Computed values

Calculations on O4 Ta1 Tl3 (space group #44) with HSE06, on the structure from r²SCANh, of the electrons alone, at long wavelengths yield a HSE06 refractive index of 2.097 and a HSE06 birefringence of 0.029.

Calculations on Co3 Ni2 Y1 (space group #191) with r²SCAN+DMFT at 600 K with a fixed double counting (remark: with mostly assumed scattering) yield a paramagnetic DMFT electronic thermal conductivity at 600 K of 27.1 W m-1 K-1.

With r²SCANh, we obtain for Ba1 O5 Sr4 (space group #166) a formation energy per atom of -2.91 eV per atom.

Calculations on Hf1 O4 Zn2 (space group #12) with phonons at Γ and the response to a field (r²SCAN) yield an AMSET input static dielectric constant ε_0 of 15.4 and an effective polar optical phonon energy ħω_po of 64 meV.

Calculations on Al1 K1 Sb4 (space group #62) with AMSET without the carriers' screening of phonons (r²SCAN's bands fitted to HSE06's, with spin-orbit coupling) yield an AMSET-predicted Seebeck coefficient α at 600 K for 10¹⁹ cm⁻³ electron doping of -240 uV/K, an inverse electron lifetime due to polar phonons in the impurity-free crystal at 600 K of 37.3 per ps, a polar optical phonon (POP) fraction of intrinsic electron scattering at 600 K of 85 % and a σ (AMSET, n_e = 10¹⁹ cm⁻³, T = 600 K) of 234 S/cm.

With HSE06, we obtain for Al1 As1 Ga1 P1 (space group #160) a theoretical band-gap energy of 2.07 eV.

Calculations on H1 Si1 Y2 (space group #63) with r²SCAN yield a net magnetic moment μ of 0.19 μB per atom.

Calculations on Cu2 Nb2 O7 (space group #15) with r²SCAN+U yield a net magnetic moment μ of 0.00 μB per atom.

Calculations on Al5 Sc1 Ti2 (space group #123) with PBEsol yield a formation energy per atom of -0.41 eV per atom.

With r²SCAN, we obtain for pabstite (BaSnSi3O9) a theoretical band-gap energy of 4.66 eV.

Calculations on CuHg2InSe4 (space group Cm) with HSE06 (remark: k-mesh untested) yield an a-axis lattice thermal conductivity at room temperature (BTE, HSE06) of 0.79 W m-1 K-1, a lattice thermal conductivity along the b axis at room temperature from the Boltzmann transport equation with HSE06 of 1.02 W m-1 K-1, a lattice thermal conductivity along the c axis at room temperature (BTE, HSE06) of 0.73 W m-1 K-1, a κ_L,avg (300 K, isotopically pure, BTE, HSE06) of 0.86 W m-1 K-1 and a lattice contribution to the thermal conductivity at room temperature, maximum over all directions (Boltzmann transport, HSE06) of 1.02 W m-1 K-1.

Calculations on Cl1 Lu1 O3 Se1 (space group #62) with r²SCAN yield a highest principal lattice thermal conductivity (LTC) at room temperature from an r2SCAN phonon BTE calculation of 3.78 W m-1 K-1.

Calculations on Cu1 In1 Mg1 Te3 (space group #9) (temperature: 300, grain: 20, mass of: Mg, mass: 89.0) with Boltzmann equation in r²SCAN, with Mg's mass set to 89 yield a share of κ_lat due to interband phonon tunnelling at room temperature (r2SCAN, Boltzmann equation, mass substitution on one element) of 2.45 %, a r2SCAN BTE 4ph share of heat-carrying phonon scattering at room temperature with mass substitution on one element of 15.6 %, a phonon mean free path at 50% cumulative lattice thermal conductivity at room temperature (BTE, r2SCAN, one element's mass changed) of 106.2 nm, an a-axis lattice thermal conductivity κ_lat at room temperature with mass substitution on one element (r2SCAN, phonon BTE) of 5.20 W m-1 K-1, a κ_l,b (300 K, BTE, r2SCAN, mass substitution on one element) of 4.69 W m-1 K-1 and a κ_L along c at room temperature (r2SCAN BTE, mass of one atomic species changed) of 5.30 W m-1 K-1.

Calculations on Fe1 O6 Sb1 Zr1 (space group #149) with Boltzmann equation in r²SCAN+U (remark: without scattering by spins) yield a ratio of maximum to minimum directional lattice thermal conductivity at room temperature from the Boltzmann transport equation with r2SCAN+U of 1.02, a lattice thermal conductivity along the least conductive direction at room temperature (r2SCAN+U) of 12.77 W m-1 K-1 and a directionally averaged κ_L at room temperature (BTE, r2SCAN+U) of 12.86 W m-1 K-1.

With Boltzmann equation in r²SCAN+rVV10, we obtain for Ag2 Cd1 S1 Sn1 Te3 (space group #8) a Wigner coherence term as a fraction of the total lattice thermal conductivity at room temperature (r2SCAN, Boltzmann transport) of 14.00 %, a max-to-min anisotropy ratio of the phonon thermal conductivity at room temperature from r²SCAN BTE calculations of 1.35, a smallest principal value of the lattice thermal conductivity tensor at room temperature from the Boltzmann transport equation with r²SCAN of 0.57 W m-1 K-1, a mean fractional phonon linewidth ⟨Γ/ω⟩ at room temperature from vdW-corrected r²SCAN of 6.4 % and a BTE-calculated mean phonon thermal conductivity κ_ph at room temperature using the r²SCAN functional of 0.68 W m-1 K-1.

Calculations on Ir2 Mg3 P2 (space group #63) with r²SCAN yield a net magnetic moment μ of 0.00 μB per atom.

Calculations on Cd2 Mg1 S1 Se2 (space group #36) with r²SCAN yield a mean atomic volume of 26.7 Å3/atom.

With r²SCAN, we obtain for N2 O1 Zr8 (space group #12) a formation energy per atom of -1.30 eV per atom.

Calculations on In2 Mg1 Sb4 Sn1 (space group #121) with HSEsol yield a theoretical minimum direct band gap of 0.75 eV, a bandgap calculated with spin–orbit coupling (SOC) of 0.52 eV, a D_calc of 5.28 g/cm3 and a formation energy with respect to competing phases of 12 meV atom⁻¹.

With Boltzmann equation in r²SCAN, we obtain for calcite LuBO3 (space group #167) a Wigner coherence term as a fraction of the total lattice thermal conductivity at room temperature (r2SCAN, Boltzmann transport) of 2.55 %, a max-to-min anisotropy ratio of the phonon thermal conductivity at room temperature from r²SCAN BTE calculations of 1.10, a smallest principal value of the lattice thermal conductivity tensor at room temperature from the Boltzmann transport equation with r²SCAN of 8.58 W m-1 K-1, a mean phonon Γ/ω at room temperature (r2SCAN BTE) of 1.65 % and a r2SCAN direction-averaged lattice thermal conductivity κ_L at room temperature of 8.9 W m-1 K-1.

Calculations on Al1 Ga2 In1 O6 (space group #15) with HSEsol yield a mean atomic volume of 10.8 Å3/atom.

Calculations on Ag1 Al1 Se4 Si1 (space group #82) with r²SCAN+rVV10 yield a mean atomic volume of 24.9 Å3/atom.

Calculations on A15 Zr3Au with r²SCAN+rVV10 yield a mean atomic volume of 20.7 Å3/atom. In the lab, it shows a volume of 20.64 Å³/atom (diffraction).

Calculations on Bi5 Cs1 S8 (space group #12) with r²SCAN+rVV10 yield a B_0 of 35 GPa.

Calculations on V3Zn (space group Pm-3n) with r²SCAN yield a net magnetic moment μ of 0.00 μB per atom.

With r²SCAN, we obtain for NaC6 (space group P6/mmm) a theoretical band-gap energy of 0.00 eV.

Calculations on the Be2 Mg1 Te3(1 0 0) surface (space group #36) with r²SCAN yield a surface energy per unit area of 0.31 J m-2.

With r²SCAN+U, we obtain for Sc2VO4 (space group C2/m) a mean atomic volume of 11.8 Å3/atom.

With r²SCAN0, we obtain for In4 Se4 Sn1 (space group #205) (remark: without LO-TO splitting) a maximum zone-center phonon frequency (no LO-TO splitting) of 226 cm⁻¹.

Calculations on Fe2 Ga3 Mn1 (space group #65) with r²SCAN+DMFT at 600 K with a fixed double counting, paramagnetic, with an assumed rate for phonons yield a ρ (paramagnetic, DMFT, T = 600 K) of 159 μΩ·cm.

Calculations on F6 K1 Os1 (space group #148) with r²SCAN yield a net magnetic moment μ of 0.00 μB per atom.

With r²SCAN+rVV10, we obtain for the (110) surface of CdZnTe2 (space group I-42d) a surface energy per unit area of 0.40 J m-2.